| Compound | Space group | System | experimental value | Method | Calculated band-gap energy [eV] |
|---|---|---|---|---|---|
| Sc2GaIn3N6 | C2/m | - | - | LDA | 1.65 |
| intermetallic Fe<sub>4</sub>Ni | - | (001)-oriented film, about 7 Å thick, with Ru for the outermost Fe | - | PBE | 0.00 |
| In<sub>4</sub>Se<sub>3</sub>S | C2/m, #12 | two-dimensional crystal, 1 layer | - | HSE06@PBE | 2.38 |
| CdCoO<sub>2</sub> (cadmium cobalt oxide) | R-3m, #166 | (10-10)-oriented surface, 5.3 Å film | - | PBEsol | 0.00 |
| intermetallic Co<sub>2</sub>Cu<sub>3</sub> | Immm, #71 | (001)-oriented surface, 6.3 Å film | - | PBEsol | 0.00 |
| intermetallic PdNi<sub>5</sub> | - | (100)-oriented film, about 8 Å thick ({110} on the underlying cubic axes) | - | PBE+rVV10L | 0.00 |
| Sr3CaZn2N4 | Amm2 | - | - | r2SCAN | 1.15 |
| hafnium titanate | Pmc2<sub>1</sub>, #26 | (110)-oriented surface, 7.1 Å film | HfTiO4 (orthorhombic, Pbcn): optical gap = 3.42 eV (film, annealed, indirect allowed transition, XPS Hf:Ti 0.38:0.62, optical absorption) | PBEsol | 3.57 |
| MgZnSe<sub>2</sub> (magnesium zinc selenide) | R3m, #160 | (11-20)-oriented surface, 4.1 Å film | - | HSE06@PBE | 3.65 |
| Cd<sub>2</sub>SSe | P3m1, #156 | (11-20)-oriented surface, 8.4 Å film | - | HSE06@PBE | 2.57 |
| cubic perovskite potassium bismuthate | - | - | KBiO3 (phase not stated): band gap = 2.04 eV | r2SCAN | 0.00 |
| C54 TiGe2 | Fddd | (010) surface, 10.8 Å film | bulk TiGe2 (Fddd): band gap = 0 eV (metallic, no gap) | r2SCAN | 0.00 |
| ZnCd<sub>3</sub>Te<sub>2</sub>Se<sub>2</sub> | Cmm2, #35 | - | - | AM05 | 0.43 |
| Li<sub>6</sub>SbAs | Amm2, #38 | - | - | PBEsol | 0.47 |
| InGaS3 | R3c | (11-20) surface, 12.7 Å film | bulk InGaS3 (P61): band gap = 2.73 eV (imaging spectroscopic ellipsometry) | r2SCAN+D3(BJ)-ATM | 1.83 |
| ScSbSeTe2 | Cm | sheet, 1 layer | - | optB88-vdW | 0.22 |
| tin(II) fluoride | P4<sub>1</sub>2<sub>1</sub>2, #92 | (001)-oriented surface, 10.6 Å film | - | HSE06@PBE | 4.37 |
| MgZnO<sub>2</sub> (magnesium zinc oxide) | R-3m, #166 | (11-20)-oriented surface, 7.6 Å film | MgZnO2 (alloy, P63mc): band gap = 4.5 eV (film) | PBE | 0.83 |
| Li2GaAlO4 | C2/m | (010) surface, 5.7 Å film | - | HSE06@PBE | 4.76 |
| rock-salt InN | Fm-3m | - | InN (wurtzite, P63mc): band gap = 0.7 eV (298 K, approximate) | r2SCAN | 0.42 |
| intermetallic Ni<sub>2</sub>CuAl<sub>3</sub> | Cmmm, #65 | (010)-oriented surface, 12.3 Å film | - | PBE | 0.00 |
| GeSi<sub>2</sub>N<sub>4</sub> | Cc, #9 | - | - | HSE06@PBE | 4.96 |
| LiPbOI | C2/m | (010) surface, 6.1 Å film | - | r2SCAN+rVV10 | 3.20 |
| intermetallic W<sub>4</sub>Mo | C2/m, #12 | - | - | PBEsol | 0.00 |